* Cu2GaAlO4 (P-3m1), +3% biaxial strain in the (0001) plane: MACE-MPA-0 (machine-learned potential) lowest optical phonon at the zone centre (negative if imaginary) 54.35 cm⁻¹
* hexagonal rubidium magnesium fluoride, (0001) biaxial strain, ε∥ = +2.4%, ε⊥ = 0: GGA-PBEsol mean in-plane stress, positive in tension 3.055 GPa
* NbSeTe (P-6m2, no. 187), ordered P-6m2 structure with 30% unlike-atom pairs: PBE+D3(BJ) lattice constant a 3.486 Å, lattice constant c 26.21 Å, density 7.212 g/cm³, mean distance to the nearest neighbour 2.689 Å
* tetragonal CrB (I41/amd): rev-vdW-DF2 density of states within about 0.2 eV of the Fermi level 0.536 states/eV per atom
* trigonal selenium: GGA-PBEsol (remark: doubtful: it relaxed to a cell whose proportions differ from the given one's by over 8%) bulk modulus 29 GPa; vs observed: bulk modulus 7.9 GPa (hexagonal, piston displacement)
* MgCu5S3Se3 (P3m1): PET-MAD-S 1.6 (machine-learned potential) shear modulus (Hill average) 18.08 GPa, Young's modulus (Hill average) 50.27 GPa, elastic constant C11 102.4 GPa, elastic constant C12 66.00 GPa, elastic constant C13 58.00 GPa, elastic constant C33 117.8 GPa
* Hf3Co3GeSi2 (P-62m, no. 189), constrained to the Ti3Co3GeSi2 lattice: rVV10 density of states within about 0.2 eV of the Fermi level 0.602 states/eV per atom
* magnesium iodide, two-dimensional crystal: GGA-PBEsol computed smallest direct gap 4.067 eV
* Ti2AlN MAX phase: SevenNet-0 (machine-learned potential) volume 13.3 Å³ per atom
* ordered Sc0.25In0.25Al0.5N (I-4, no. 82): GGA-PBEsol electron effective mass 0.31 electron masses
* ordered LiCl0.5Br0.5 (P3m1, no. 156), (0001) biaxial strain, ε = +2%: PET-MAD-S 1.6 (machine-learned potential) volume 23.2 Å³ per atom
* Li3Mg (Fm-3m, no. 225): MACE-MPA-0 (machine-learned potential) bulk modulus 21 GPa
* Ga5P3As2 (R3m): GFN1-xTB (tight binding) volume 23.0 Å³ per atom
* Ir3Ag (Cmmm, no. 65): GGA-PBEsol computed band gap 0.00 eV
* TaVO5 (I4mm, no. 107): PET-MAD-S 1.6 (machine-learned potential) volume 16.9 Å³ per atom; vs observed: TaVO5 (Pnma): volume 16.19 Å³/atom (diffraction)
* Sn5S3Te2 (I4/mmm): DFT-LDA density 6.019 g/cm³, mean distance to the nearest neighbour 2.824 Å, lattice constant a 4.205 Å, lattice constant c 29.49 Å, mean distance from the Sn site to its 6 nearest neighbours 2.970 Å